Within DFT (r2SCAN), ScTiN (space group #62) is found to have a volume per atom of 14 Å3/atom.

Within hybrid DFT (HSE06), FrCsTeCl₆ (space group #216) is found to have a volume per atom of 35 Å3/atom.

Within DFT (r2SCAN), TaW₃Mo₈ (space group #71) is found to have a volume per atom of 16 Å3/atom.

Mo5B2P (space group I4/mcm) was studied in DFT (r2SCAN), where its volume per atom equals 12 Å3/atom.

InBi (space group F-43m) was studied in DFT (PBEsol), where its volume per atom equals 38 Å3/atom. Experimentally, InBi (P4/nmm) has a volume of 29.88 Å³/atom (diffraction).

Within DFT (LDA), dimagnesium carbide (space group #225) is found to have a volume per atom of 13 Å3/atom.

CoPd₃Se₆ (space group #148) was studied in OFR2, where its volume per atom equals 19 Å3/atom.

Within hybrid DFT (HSE06), Cu₂SiSe₃ (space group #9) is found to have a volume per atom of 21 Å3/atom.